Simulation summary

CuF$_{3}$ in C2/m, +1.5% [010]/[001] shear strain / rev-vdW-DF2 / largest local magnetic moment (spin contribution) 1.029 Bohr magnetons / median optical transition energy 2.711 eV / strain energy 0.078 meV per atom / stress in shear 0.137 GPa
FeO$_{4}$Sr$_{2}$ in I4/mmm, spiral order, spins rotating in 90° steps / LDA / largest local magnetic moment (spin contribution) 2.568 Bohr magnetons [expt.: FeO4Sr2 (I4/mmm): ordered moment = 2.65 μB (for Fe, 1.8 K, neutron powder diffraction)]
Ca2OsBiO6 in R-3 / r²SCAN / largest local magnetic moment (spin contribution) 2.134 Bohr magnetons / median optical transition energy 5.187 eV
FeMnO3 in P21/m, at 4 GPa / MGGAC / largest local magnetic moment (spin contribution) 3.826 Bohr magnetons
AuFePt$_{6}$ in P4/mmm / r²SCAN-L / largest local magnetic moment (spin contribution) 3.268 Bohr magnetons
Al$_{8}$Cu$_{4}$Np in I4/mmm, +4.5% equibiaxial strain in (001) / HSE06 (remark: doubtful: the result may have an error that comes from the set-up or the analysis) / largest local magnetic moment (spin contribution) 3.781 Bohr magnetons
Ga$_{5}$O$_{12}$Tb$_{3}$ in Ia-3d / GGA-PBEsol / largest local magnetic moment (spin contribution) 5.852 Bohr magnetons
GeLi$_{2}$MnSe$_{4}$ in I-42m / LDA / largest local magnetic moment (spin contribution) 4.147 Bohr magnetons
Co$_{5}$Pt$_{2}$Rh in P3m1 / GGA-PBEsol (remark: doubtful) / largest local magnetic moment (spin contribution) 1.813 Bohr magnetons
F$_{6}$InMnV in P-31c / PBEsol+U / largest local magnetic moment (spin contribution) 4.664 Bohr magnetons
Cu$_{2}$GdO$_{8}$Y$_{3}$ in Amm2, uniaxially strained by +2% along [010] / r²SCAN / largest local magnetic moment (spin contribution) 6.912 Bohr magnetons / strain energy 5.583 meV per atom / applied uniaxial stress (σ > 0 for tension) 7.189 GPa
F$_{6}$MgMn in Fm-3m, collinear uudd ordering / optPBE-vdW / largest local magnetic moment (spin contribution) 2.634 Bohr magnetons / energy relative to the solution from a ferromagnetic initial guess -3.182 meV per Mn atom
AsMnNaO$_{4}$ in I-4, spiral order, spins rotating in 120° steps / PBEsol+U / largest local magnetic moment (spin contribution) 3.948 Bohr magnetons / energy relative to the solution from a ferromagnetic initial guess -2.496 meV per Mn atom
Eu2H3Cl in P-3m1, +2.4% biaxial strain in the (0001) plane, other dimensions held / GGA-PBEsol / largest local magnetic moment (spin contribution) 6.674 Bohr magnetons / strain energy 6.503 meV per atom / direction-averaged in-plane stress σ$_{ip}$ (positive for tension) 2.782 GPa
Cl$_{4}$Os in Cmmm / HSEsol / largest local magnetic moment (spin contribution) 1.476 Bohr magnetons
Mo$_{2}$S$_{6}$Ti in P-31m, cell parameters taken from TiSn$_{2}$S$_{6}$ / HSE06 / largest local magnetic moment (spin contribution) 1.949 Bohr magnetons
O in P4$_{2}$/mnm, at a pressure of 1.5 GPa / LDA / largest local magnetic moment (spin contribution) 0.625 Bohr magnetons
CrCu$_{2}$I$_{6}$ in R3 / HSE06 / largest local magnetic moment (spin contribution) 3.201 Bohr magnetons
CrO$_{2}$Sn in P6$_{3}$/mmc, spiral order, spins rotating in 90° steps / LDA / largest local magnetic moment (spin contribution) 2.779 Bohr magnetons / energy relative to the ferromagnetically initialized state 0.675 meV per Cr atom
BaFeLaO$_{6}$Sn in Pc, spin-polarized, FM / r²SCAN / largest local magnetic moment (spin contribution) 4.044 Bohr magnetons
Co$_{4}$N$_{12}$P$_{6}$S in I-43m / TASK (remark: not the ground state) / largest local magnetic moment (spin contribution) 2.575 Bohr magnetons
PtSe$_{8}$Sn$_{2}$V in P3m1, uniaxially strained by +1.6% along [0001] / HSEsol / largest local magnetic moment (spin contribution) 1.531 Bohr magnetons
Li$_{3}$O$_{4}$U in I4/mmm / r²SCAN+SOC / largest local magnetic moment (spin contribution) 1.067 Bohr magnetons / largest single-atom μ$_{orb}$ (magnitude) 0.501 Bohr magnetons
Li2Ni2TeO6 in C2/m / GGA-PBEsol (remark: not the ground state) / largest local magnetic moment (spin contribution) 1.538 Bohr magnetons